First-principles data

compound, space group, case, functional, remark, result, experiment
C10H18Br2N4S2Sn, P-1, -, HISS, doubtful: the cell's symmetry or starting geometry may have kept it from a lower structure, computed electronic band gap 4.9 eV, -
stannite HgCu2SiTe4, -, +1% strain applied along the [100] axis, DFT (r2SCAN), -, computed minimum direct band gap 0.280 eV, -
Co4ZnSi3 (cobalt zinc silicide), No. 146, -0.8% equibiaxial strain in (0001), DFT (PBEsol), -, V/N 11 Å3/atom, -
RuF2Cl2, Cmmm, -, r2SCAN+rVV10, not the ground state, bulk modulus B_0 27 GPa, -
Gd3Al5O12 (gadolinium aluminum oxide), No. 230, constrained to the Gd3Ga5O12 lattice, DFT (r2SCAN), -, Poisson's ratio (Voigt–Reuss–Hill average) 0.216; polycrystalline P-wave velocity 6.880 km/s; transverse wave speed c_T in a polycrystalline solid 4.141 km/s; elastic Debye temperature θ_D 598.1 K, -
ScPd2Sb (scandium palladium antimonide), No. 225, -, PBEsol+SOC, -, electronic DOS in a window of about ±0.2 eV centered on the Fermi energy 0.350 states/eV per atom; mean magnitude of the group velocity on the Fermi surface 4.628 10⁵ m/s, -
TiCrIrZn intermetallic, No. 216, -, DFT (PBEsol), -, electronic DOS in a window of about ±0.2 eV centered on the Fermi energy 0.263 states/eV per atom; mean magnitude of the group velocity on the Fermi surface 2.259 10⁵ m/s; DOS spin polarization near E_F -68.83 %; G_H 92.58 GPa; Young's modulus (Voigt–Reuss–Hill average) 239.9 GPa; elastic constant C11 268.2 GPa, -
NaBiTi2O6, C2/c, -, HISS, -, computed electronic band gap 5.3 eV, "NaBiTi2O6 (alloy, R3c): band gap 3.26 eV (diffuse reflectance)"
V2O5 (vanadium oxide), No. 55, -, DFT (r2SCAN), -, V/N 14 Å3/atom, "V2O5 (Pmmn): volume 12.80 Å³/atom (292 K, diffraction)"
CrRu5 intermetallic, No. 189, -, DFT (r2SCAN), -, D_calc 11.67 g/cm3; average nearest-neighbour interatomic distance 2.614 Å; a 4.657 Å; lattice parameter c 4.224 Å; average distance from the Ru site to its 12 nearest neighbors 2.656 Å, -
Pb3Mg2Se4Te, No. 44, -, MACE-MPA-0 (machine-learned potential), -, V/N 36 Å3/atom, -
CoPt3Al12 intermetallic, No. 123, -1.5% equibiaxial strain in (001), DFT (PBEsol), doubtful, strain energy per atom 6.092 meV/atom, -
VAg6In intermetallic, No. 123, -, optB88-vdW, not the ground state, net magnetization 0.4 μB/atom, -
NpS (neptunium sulfide), No. 225, +2.4% equibiaxial strain in (001), HSE06+SOC, -, computed electronic band gap 0.0 eV, -
CdZnTiSe4 (cadmium zinc titanium selenide), No. 82, -, hybrid DFT (HSE06), -, computed minimum direct band gap 2.510 eV; direction-averaged hole mass m_h (harmonic mean) 1.804 m_e, -
CrRh3 intermetallic, No. 221, -, DFT (r2SCAN), -, electronic DOS in a window of about ±0.2 eV centered on the Fermi energy 0.990 states/eV per atom; mean magnitude of the group velocity on the Fermi surface 5.078 10⁵ m/s; DOS spin polarization near E_F 23.36 %; maximum local spin moment 2.880 Bohr magnetons, -
InGaMgO4 (indium gallium magnesium oxide), No. 160, -0.8% equibiaxial strain in (0001), DFT (LDA), -, electron effective mass m* 0.26 m_e, -
Ba2BiH (barium bismuth hydride), No. 129, -, DFT (r2SCAN), -, direction-averaged hole mass m_h (harmonic mean) 0.330 m_e; G_H 20.57 GPa; Young's modulus (Voigt–Reuss–Hill average) 50.19 GPa; elastic constant C11 56.52 GPa; elastic constant C12 17.98 GPa, -
GaTlF6 (gallium thallium fluoride), No. 148, -, DFT (r2SCAN), -, electron effective mass m* 0.57 m_e, -
O1-NiO2, P-3m1, -0.8% uniaxial strain along [1-100], DFT (LDA), doubtful: it relaxed to a cell whose proportions differ from the given one's by over 8%, computed minimum direct band gap 0.959 eV, -
NaBaCdSb, F-43m, -, DFT (PBEsol), without LO-TO splitting, highest Γ-point phonon frequency 126 cm^-1, -
Ba2CuInO3S, P4/nmm, -, DFT (PBEsol), -, optical transition energy (median) 5.875 eV, -
FeMn5 intermetallic, No. 123, -, SevenNet-l3i5 (machine-learned potential), without LO-TO splitting, highest Γ-point phonon frequency 263 cm^-1, -
ZnAu2SiSe4, No. 31, -1% strain applied along the [001] axis, MACE-MPA-0+D3(BJ) (machine-learned potential), -, strain energy per atom 0.369 meV/atom; σ_uniaxial (tensile > 0) -0.518 GPa, -